DFT results

[r2SCAN0] CsB₃O₅ in P2₁2₁2₁, No. 19: computed band-gap energy = 8.32 eV [experimental value: optical gap 7.42 eV (absorption edge)]
[r2SCANh] Sb5O7I in P21/c: computed band-gap energy = 3.68 eV [experimental value: optical gap 3.3 eV (2MC, single crystal, 298 K, optical absorption edge)]
[r2SCAN0] α-Bi₂Mo₃O₁₂, at the r2SCAN geometry: computed band-gap energy = 4.63 eV [experimental value: band gap 2.88 eV]
[rVV10] γ-Ge₃N₄ in Fd3̄m, No. 227: computed band-gap energy = 1.45 eV
[r²SCAN] A-type Ce₂O₃: computed band-gap energy = 0.57 eV [experimental value: band gap 2.4 eV (optical measurement)]
[r2SCAN with spin-orbit coupling] CsGeB3O7 in Pna21, on the r2SCAN structure: computed band-gap energy = 5.52 eV [experimental value: band gap 5.76 eV]
[HSE06+D3] alpha-SrSiO₃: computed band-gap energy = 6.54 eV
[r2SCAN0] Zn₃In₂S₆ in P3m1, No. 156, geometry optimized at the r²SCAN+rVV10 level: computed band-gap energy = 1.57 eV [experimental value: optical gap 2.74 eV (extrapolated as for an indirect gap, at room temperature, by diffuse reflectance, on a powder)]
[GGA-PBEsol] Na₂SiO₃ in Cmc2₁, No. 36: computed band-gap energy = 3.91 eV
[r²SCAN] InAs: computed band-gap energy = 0.08 eV [experimental value: band gap 0.35 eV (bulk)]
[r2SCAN0] spinel ZnCr₂Se₄, at the r2SCAN geometry: computed band-gap energy = 2.19 eV [experimental value: optical gap 1.28 eV (at room temperature, by optical measurement, on a single crystal)]
[G₀W₀@r2SCAN] 1T-PtS₂ in P3̄m1, No. 164, geometry optimized at the r²SCAN+rVV10 level: computed band-gap energy = 1.33 eV [experimental value: band gap 0.7 eV (powder, quoted from Hulliger)]
[HSE06+D3] alunite (KAl₃(SO₄)₂(OH)₆): computed band-gap energy = 7.96 eV
[AM05] Ca₄GdO(BO₃)₃ in Cm, No. 8: computed band-gap energy = 3.31 eV
[r2SCANh] CTGS (Ca₃Ga₃TaSi₂O₁₄): computed band-gap energy = 5.71 eV
[RPBE] monoclinic ZnAs₂: computed band-gap energy = 0.28 eV [experimental value: band gap 1.05 eV (monoclinic, exciton optical spectroscopy)]
[B3LYP] TlSe-type TlInTe₂, geometry optimized at the r²SCAN+rVV10 level: computed band-gap energy = 1.32 eV [experimental value: band gap 0.86 eV (indirect)]
[HSE] orthorhombic SiSe₂: computed band-gap energy = 3.31 eV [experimental value: SiSe2 (phase not stated): band gap 2.4 eV]
[r2SCANh] Cs₂ZnSn₃Se₈ in P2₁2₁2₁, No. 19: computed band-gap energy = 2.27 eV [experimental value: band gap 2.12 eV (orthorhombic)]
[r2SCANh] BaCuSeF in P4/nmm, No. 129, at the r2SCAN geometry: computed band-gap energy = 2.42 eV [experimental value: optical gap 3.0 eV (at about 300 K)]
[PBEsol-1/2] Cs₂CuNbSe₄ in Fddd, No. 70, geometry optimized at the r²SCAN+rVV10 level: computed band-gap energy = 2.43 eV
[r2SCANh] hexagonal LiIO₃: computed band-gap energy = 5.19 eV [experimental value: band gap 4.37 eV (room-temperature experimental gap)]
[G₀W₀@HSE06] spinel CdSc₂S₄, at the r2SCAN geometry: computed band-gap energy = 2.66 eV [experimental value: band gap 2.3 eV (spinel)]
[revPBE+D3] rock-salt MgS in Fm-3m: computed band-gap energy = 3.02 eV
[OFR2] rock-salt YbS in Fm-3m: computed band-gap energy = 0.00 eV [experimental value: band gap 1.1 eV]
[SCAN] K₂Sn₂S₅ in C2/c, No. 15: computed band-gap energy = 1.83 eV [experimental value: band gap 2.36 eV (monoclinic)]
[vdW-DF2] Mg3Al2Si3O12 in Ia-3d: computed band-gap energy = 4.94 eV [experimental value: band gap 8.7 eV (pyrope, 300 K, normal-incidence specular reflectance)]
[CAM-B3LYP] antifluorite K₂Te, geometry optimized at the r²SCAN+rVV10 level: computed band-gap energy = 5.49 eV
[SCAN] BaMnF₄ in Cmc2₁, No. 36: computed band-gap energy = 3.31 eV
[GGA-PBE] Ba2BiFeS5 in Pnma: computed band-gap energy = 0.78 eV [experimental value: band gap 1.28 eV (orthorhombic Pnma, powder, UV-vis-NIR absorption)]
[HSE] BaMnO3 in P63mc, on the r2SCAN+U structure: computed band-gap energy = 3.88 eV
[HSE06 with spin-orbit coupling] Ba₂InSbSe₅ in Cmc2₁, No. 36, geometry optimized at the r²SCAN+rVV10 level: computed band-gap energy = 1.45 eV [experimental value: band gap 1.92 eV (powder)]